{"compound": "lautite (CuAsS)", "space_group": "Pnma, no. 62", "method": "r2SCAN meta-GGA", "V/N [Å³/atom]": 19.3, "measured": "volume 19.37 Å³/atom (diffraction)"}
{"compound": "Hg₅S₄Se", "space_group": "I4̄m2, no. 119", "method": "DFT (PBEsol)", "V/N [Å³/atom]": 26.1}
{"compound": "PtIrGeSi", "space_group": "Pmn2₁, no. 31", "method": "PET-MAD-S 1.6 (machine-learned potential)", "V/N [Å³/atom]": 15.3}
{"compound": "TiHfN", "space_group": "Cmmm, no. 65", "method": "DFT (PBEsol)", "V/N [Å³/atom]": 13.5}
{"compound": "SnSi₂Ge₃", "space_group": "Imm2, no. 44", "method": "DFT (PBEsol)", "V/N [Å³/atom]": 23.5}
{"compound": "NbP (niobium monophosphide)", "space_group": "I4₁md, no. 109", "method": "DFT (PBE)", "V/N [Å³/atom]": 16.0}
{"compound": "PdNi2", "space_group": "Immm", "method": "DFT (PBE)", "V/N [Å³/atom]": 12.5}
{"compound": "3R-molybdenum(IV) sulfide", "method": "r2SCAN+D3(BJ)", "V/N [Å³/atom]": 17.8, "measured": "volume 17.68 Å³/atom (diffraction)"}
{"compound": "SrZrO₃ (strontium zirconium oxide)", "space_group": "Imma, no. 74", "method": "MACE-MPA-0 (machine-learned potential)", "V/N [Å³/atom]": 14.4, "measured": "SrZrO3 (Pnma): volume 13.79 Å³/atom (diffraction)"}
{"compound": "CdCs₂Se₂O₆", "space_group": "R3̄m, no. 166", "method": "DFT (PBEsol)", "V/N [Å³/atom]": 18.4, "measured": "volume 18.52 Å³/atom (298 K, diffraction)"}
{"compound": "VTiSi₄", "space_group": "P2/c, no. 13", "method": "MACE-MPA-0 (machine-learned potential)", "V/N [Å³/atom]": 13.2}
{"compound": "In₂H₂ClF₃", "space_group": "Fmmm, no. 69", "method": "DFT (PBEsol)", "V/N [Å³/atom]": 18.3}
{"compound": "B1 lithium hydride", "method": "DFT (PBE)", "V/N [Å³/atom]": 8.1, "measured": "volume 8.45 Å³/atom (diffraction)"}
{"compound": "Bi₄Ag₄Se₇S", "space_group": "R3m, no. 160", "method": "DFT (PBEsol)", "V/N [Å³/atom]": 23.5}
{"compound": "NbTiCN", "space_group": "I-4m2", "method": "DFT (PBEsol)", "V/N [Å³/atom]": 10.2}
{"compound": "Al₄PSb₃", "space_group": "Pmm2, no. 25", "method": "PBE+D3(BJ)", "V/N [Å³/atom]": 26.7}
{"compound": "Ge₄S₂TeSe", "space_group": "Pm, no. 6", "method": "rVV10", "V/N [Å³/atom]": 25.0}
{"compound": "Si₃GeC₂", "space_group": "Pm, no. 6", "method": "DFT (PBE)", "V/N [Å³/atom]": 13.8}
{"compound": "AlInScYO₆", "space_group": "R3, no. 146", "method": "MACE-MPA-0 (machine-learned potential)", "V/N [Å³/atom]": 12.1}
{"compound": "Co₂PdSi₆", "space_group": "P3̄m1, no. 164", "method": "MACE-MPA-0 (machine-learned potential)", "V/N [Å³/atom]": 14.0}
{"compound": "ZnCdTe₂", "space_group": "P3m1, no. 156", "method": "DFT (PBE)", "V/N [Å³/atom]": 33.7}
{"compound": "WMo3N4", "space_group": "P-6m2", "method": "DFT (PBEsol)", "V/N [Å³/atom]": 9.9}
{"compound": "Bi₇SbTe₁₂", "space_group": "R3m, no. 160", "method": "DFT-LDA", "V/N [Å³/atom]": 32.6}
{"compound": "W₃TiGe₈", "space_group": "Pm, no. 6", "method": "DFT (PBEsol)", "V/N [Å³/atom]": 15.7}